Formula, Space group, System, Functional, Remark, Result, measured
galena (lead sulfide), Fm-3m, -, "PET-OMAD, Reuss's bound at 300 K, on a structure that the potential relaxed and DFT didn't", -, bulk modulus B 50 GPa, bulk modulus = 52 GPa
NaCl-type sodium hydride, -, at the r²SCAN equilibrium geometry, RPA, -, E_f -0.33 eV atom⁻¹, formation enthalpy = -56.44 kJ/mol (298 K)
rock-salt lanthanum phosphide, Fm-3m, -, PBEsol, -, cell volume per atom 26.7 A^3/atom, volume = 27.18 Å³/atom (diffraction)
AgAsSe2, R-3m, -, HSE06, -, cell volume per atom 21.5 A^3/atom, volume = 22.54 Å³/atom (diffraction)
DyCuGe, P63mc, -, rev-vdW-DF2, -, cell volume per atom 18.6 A^3/atom, -
ScNi2, Fd-3m, -, AM05, -, total magnetic moment per atom 0.00 μ_B/atom, -
Y2Fe14B, P42/mnm, -, r2SCAN+D4, -, μ_spin(Y) 0.39 μ_B; μ_spin(Fe) 2.95 μ_B; μ_spin(B) 0.24 μ_B, "ordered moment = 2.4 μB (for Fe, 8j1 site, neutron diffraction)"
pyrite-type osmium disulfide, Pa-3, at the r²SCAN equilibrium geometry, QSGW with the vertex, -, calculated bandgap energy 0.89 eV, optical gap = 2.0 eV (298 K)
Ir2S3 (iridium(III) sulfide), Pbcn, -, rVV10, -, cell parameter a 8.630 Å; cell length b 6.127 Å; unit cell dimension c 6.265 Å, -
CdSb, Pbca, -, RPBE, -, aggregate shear modulus 16.2 GPa; Young's modulus of a randomly oriented polycrystal 41.8 GPa; Poisson's ratio (polycrystalline average) 0.291; elastic constant C11 47.4 GPa; elastic constant C12 25.6 GPa; elastic constant C13 21.1 GPa, -
CaC2 (calcium carbide), I4/mmm, -, revPBE, -, cell volume per atom 16.7 A^3/atom, CaC2 (P-1): volume = 16.32 Å³/atom (diffraction)
BiCuOSe (bismuth copper oxyselenide), P4/nmm, -, PBEsol, -, cell parameter a 3.897 Å; unit cell dimension c 8.904 Å, "a = 3.921, c = 8.913 Å (ZrCuSiAs-type tetragonal, powder, XRD refinement)"
TiCl4 (titanium tetrachloride), P21/c, -, r2SCAN0, -, calculated min. direct gap 5.89 eV, -
K2O2, Cmce, -, r²SCAN, -, cell volume per atom 18.9 A^3/atom, volume = 19.10 Å³/atom (diffraction)
ThOSe, P4/nmm, -, vdW-DF3-opt2, -, cell volume per atom 19.0 A^3/atom, volume = 19.10 Å³/atom (diffraction)
rhombohedral bismuth ferrite, -, -, rev-vdW-DF2, -, cell parameter a 5.586 Å; unit cell dimension c 13.761 Å, "a = 5.579, c = 13.869 Å (rhombohedrally distorted perovskite, ceramic, 298 K)"
alpha-scandium, -, -, rev-vdW-DF2, -, cell parameter a 3.290 Å; unit cell dimension c 5.097 Å, a = 3.31 Å (hexagonal)
green phase Y211, -, -, BLYP, -, low-frequency dielectric constant 24.6, "static permittivity = 8.29 (ceramic, at 1 MHz and 10 MHz, sintered density 5.04 g/cm3)"
SrCd2Sb2, P-3m1, -, vdW-DF-cx, -, E_f -0.51 eV atom⁻¹, -
TiN (titanium nitride), -, at the r²SCAN equilibrium geometry, RPA, from hcp Ti, E_f -1.76 eV atom⁻¹, formation enthalpy = -80.5 kcal/mol (face-centred cubic)
LiIO3, P63, -, LDA, -, calculated min. direct gap 3.45 eV, -
L12 trinickel aluminide, -, -, vdW-DF2, -, cell volume per atom 12.1 A^3/atom, -
Ca4LaO(BO3)3 (lanthanum calcium oxyborate), Cm, -, RPBE, -, cell volume per atom 13.7 A^3/atom, volume = 13.01 Å³/atom (diffraction)
Tl2TeI6, P21/c, using the r2SCAN-rVV10 relaxed structure, G0W0 from r2SCAN, -, calculated min. direct gap 2.56 eV, optical gap = 1.47 eV (optical)